SnSSe in P21/m
functional: r2SCAN+rVV10
remark: without LO-TO splitting
highest phonon wavenumber at q = 0 (without LO–TO splitting): 313 1/cm

NbAuAl in P63/mmc
functional: HSE12
remark: without LO-TO splitting
highest phonon wavenumber at q = 0 (without LO–TO splitting): 335 1/cm

Hf2SSe2Te in P3m1, #156, on the lattice of Ge2SSe2Te
functional: r2SCAN+rVV10
remark: without LO-TO splitting
highest phonon wavenumber at q = 0 (without LO–TO splitting): 333 1/cm

M'-type yttrium tantalate, +1% biaxial strain in the (100) plane
functional: PBEsol
remark: without LO-TO splitting
highest phonon wavenumber at q = 0 (without LO–TO splitting): 798 1/cm
experiment: unstrained YTaO4 (M' (modified monoclinic), P2/c): highest zone-centre phonon = 818 cm⁻¹ (powder, Raman-active modes only, Raman spectroscopy)

Ga2Mg3Rh in Immm, #71, +2% uniaxial strain along [100]
functional: PBEsol
remark: without LO-TO splitting
highest phonon wavenumber at q = 0 (without LO–TO splitting): 297 1/cm

Nb3Pd2 in I4/mmm, #139, +1.5% biaxial strain in the (001) plane
functional: PBEsol
remark: without LO-TO splitting
highest phonon wavenumber at q = 0 (without LO–TO splitting): 237 1/cm

W2Co3Al in Cmmm, -3.6% biaxial strain in the (001) plane
functional: EAM (force field)
remark: doubtful: it relaxed to a cell whose proportions differ from the given one's by over 8%; without LO-TO splitting
highest phonon wavenumber at q = 0 (without LO–TO splitting): 322 1/cm

B2GaP3 in Imm2, #44
functional: MACE-MPA-0 (machine-learned potential)
remark: without LO-TO splitting
highest phonon wavenumber at q = 0 (without LO–TO splitting): 482 1/cm

In4AlPAs4 in R3m, -2% uniaxial strain along [11-20]
functional: r2SCAN
remark: without LO-TO splitting
highest phonon wavenumber at q = 0 (without LO–TO splitting): 364 1/cm

Ga2Ir2La in I4/mmm, #139
functional: r2SCAN
remark: without LO-TO splitting
highest phonon wavenumber at q = 0 (without LO–TO splitting): 249 1/cm

Hf4PbSiAs6 in I-42m
functional: PBEsol
remark: without LO-TO splitting
highest phonon wavenumber at q = 0 (without LO–TO splitting): 269 1/cm

PbSSeSn in P2/m, #10
functional: LDA
remark: without LO-TO splitting
highest phonon wavenumber at q = 0 (without LO–TO splitting): 212 1/cm

Al3Hf2MnTi in P6mm, #183
functional: PBEsol
remark: without LO-TO splitting
highest phonon wavenumber at q = 0 (without LO–TO splitting): 504 1/cm

AuCs2F6Li in I4/mmm, #139, +4.5% shear strain between [110] and [001]
functional: PBEsol
remark: without LO-TO splitting
highest phonon wavenumber at q = 0 (without LO–TO splitting): 585 1/cm

thallium(I) hexafluorophosphate (TlPF6) in R-3m, #166
functional: PBEsol
remark: without LO-TO splitting
highest phonon wavenumber at q = 0 (without LO–TO splitting): 787 1/cm

Ge2MoNbSi2 in Amm2, #38
functional: SevenNet-l3i5 (machine-learned potential)
remark: without LO-TO splitting
highest phonon wavenumber at q = 0 (without LO–TO splitting): 402 1/cm

hcp Ru in P63/mmc, +3% uniaxial strain along [0001]
functional: PBEsol
remark: without LO-TO splitting
highest phonon wavenumber at q = 0 (without LO–TO splitting): 222 1/cm

NbOsP in F-43m
functional: GAM
remark: without LO-TO splitting
highest phonon wavenumber at q = 0 (without LO–TO splitting): 244 1/cm

Hf2Mn in I4/mmm, #139
functional: PET-OMat-S (machine-learned potential)
remark: without LO-TO splitting
highest phonon wavenumber at q = 0 (without LO–TO splitting): 188 1/cm

TaRuFe4 in F-43m
functional: MACE-MPA-0 (machine-learned potential)
remark: without LO-TO splitting
highest phonon wavenumber at q = 0 (without LO–TO splitting): 279 1/cm

C3Mo2Ti2 in I4/mmm, #139
functional: PBEsol
remark: without LO-TO splitting
highest phonon wavenumber at q = 0 (without LO–TO splitting): 758 1/cm

As4SbY5 in Immm, #71, on the lattice of Sc5SbAs4
functional: SevenNet-0 (machine-learned potential)
remark: without LO-TO splitting
highest phonon wavenumber at q = 0 (without LO–TO splitting): 271 1/cm

Co2P2Zr in P-3m1, #164, at 1.5 GPa
functional: PBEsol
remark: without LO-TO splitting
highest phonon wavenumber at q = 0 (without LO–TO splitting): 423 1/cm

C2Lu3 in P-3m1, #164
functional: PBEsol
remark: without LO-TO splitting
highest phonon wavenumber at q = 0 (without LO–TO splitting): 540 1/cm

Mg5STe4 in R3m
functional: PET-OMat-S (machine-learned potential)
remark: without LO-TO splitting
highest phonon wavenumber at q = 0 (without LO–TO splitting): 353 1/cm

Cd2S2Te3Zn3 in R3m, #160
functional: Stillinger-Weber (force field)
remark: without LO-TO splitting
highest phonon wavenumber at q = 0 (without LO–TO splitting): 417 1/cm

Al2Cu2HfPd2Zr in P-4m2, #115
functional: PET-OMAD-S (machine-learned potential)
remark: without LO-TO splitting
highest phonon wavenumber at q = 0 (without LO–TO splitting): 274 1/cm

SSeV in P3m1, #156, on the lattice of HfSSe
functional: r2SCAN+D3(BJ)
remark: without LO-TO splitting
highest phonon wavenumber at q = 0 (without LO–TO splitting): 319 1/cm

rock-salt CdS in Fm-3m, +1% biaxial strain in the (110) plane, other dimensions held
functional: rVV10
remark: without LO-TO splitting
highest phonon wavenumber at q = 0 (without LO–TO splitting): 116 1/cm
experiment: CdS (F-43m): highest zone-centre phonon = 246 cm⁻¹ (film, 4.1 nm, 100 K, in situ resonant Raman)

CsKLi2Te4Zr in P2, #3
functional: PBEsol
remark: without LO-TO splitting
highest phonon wavenumber at q = 0 (without LO–TO splitting): 361 1/cm

Ca4ClIP2 in R-3m, #166
functional: PET-OMat-S (machine-learned potential)
remark: without LO-TO splitting
highest phonon wavenumber at q = 0 (without LO–TO splitting): 305 1/cm

Mg5Te6Zn in P-31m, #162, +2% uniaxial strain along [0001]
functional: r2SCAN
remark: without LO-TO splitting
highest phonon wavenumber at q = 0 (without LO–TO splitting): 284 1/cm